{"compound": "Heusler SnCuRh2", "method": "HSE06", "energy of formation [eV per atom]": -0.54}
{"compound": "LuNi2B2C", "space_group": "I4/mmm", "method": "BLYP", "bulk modulus [GPa]": 171}
{"compound": "cubic ruthenium diselenide", "method": "HSE06+D3", "computed band gap [eV]": 1.38, "expt.": "band gap = 0.9 eV"}
{"compound": "calciotantite (Ta4CaO11)", "method": "HSE06", "computed least direct gap [eV]": 5.21, "expt.": "band gap = 4.5 eV (optical transmission)"}
{"compound": "CdCs2Ge3S8", "space_group": "P212121, #19", "method": "r2SCAN", "volume [Å³ per atom]": 30.0, "expt.": "volume = 28.32 Å³/atom (293 K, diffraction)"}
{"compound": "Zn3As2", "space_group": "P42/nmc", "method": "PBEsol", "lattice constant a [Å]": 8.280, "lattice constant c [Å]": 11.634, "expt.": "a = 8.316, c = 11.76 Å (Zn3P2 type)"}
{"compound": "zinc-blende cadmium monosulfide", "space_group": "F-43m, #216", "method": "revTPSS", "longitudinal speed of sound [km/s]": 4.03, "transverse speed of sound [km/s]": 1.82, "Debye temperature [K]": 204, "expt.": "CdS (P63mc): longitudinal speed of sound = 4.5 km/s (300 K), Debye temperature = 215 K (from elastic constants, low-temperature limit, T = 0); CdS (hexagonal, point group 6mm, P63mc): transverse speed of sound = 1800 m/s (single crystal, shear mode)"}
{"compound": "Y3Fe5O12", "space_group": "Ia-3d", "method": "PBEsol", "electronic permittivity": 10.9, "expt.": "electronic permittivity = 5 (garnet, approximate value)"}
{"compound": "NaCrSi2O6", "space_group": "C2/c", "method": "LDA", "bulk modulus [GPa]": 130, "expt.": "bulk modulus = 127.5 GPa (single crystal, single-crystal X-ray P-V data to 9.28 GPa)"}
{"compound": "A15 PbNb3", "space_group": "Pm-3n, #223", "method": "PBEsol", "energy of formation [eV per atom]": 0.07, "expt.": "formation enthalpy = -41.6 kJ/mol (high-temperature direct synthesis calorimetry)"}
{"compound": "potassium iodide (KI)", "space_group": "Fm-3m, #225", "system": "after r2SCAN+rVV10 structural relaxation", "method": "r²SCANh", "computed band gap [eV]": 5.23, "expt.": "band gap = 6.3 eV (rocksalt, 80 K, direct, Γ15(3/2)-Γ1 interband threshold, optical absorption)"}
{"compound": "Pb2Nb2O15Se4", "space_group": "C2/c, #15", "method": "HSE06", "computed band gap [eV]": 4.03, "expt.": "Pb2Nb2O15Se4 (monoclinic): band gap = 3.15 eV"}
{"compound": "cubic nickel disulphide", "method": "r²SCAN0", "isotropic shear modulus [GPa]": 69.2, "isotropic Young's modulus [GPa]": 166, "isotropic Poisson's ratio": 0.198, "elastic constant C11 [GPa]": 182, "elastic constant C12 [GPa]": 46.4, "elastic constant C13 [GPa]": 46.4}
{"compound": "Au3Ho", "space_group": "Pmmn, #59", "method": "revPBE", "volume [Å³ per atom]": 20.4, "expt.": "volume = 19.13 Å³/atom (diffraction)"}
{"compound": "Ba5Nb4O15", "space_group": "P-3m1", "method": "rev-vdW-DF2", "volume [Å³ per atom]": 14.3, "expt.": "volume = 14.28 Å³/atom (298 K, diffraction)"}
{"compound": "potassium trihydrogen selenite (KH3Se2O6)", "space_group": "Pbcn, #60", "method": "PBE", "lattice constant a [Å]": 16.555, "lattice constant b [Å]": 6.568, "lattice constant c [Å]": 6.575}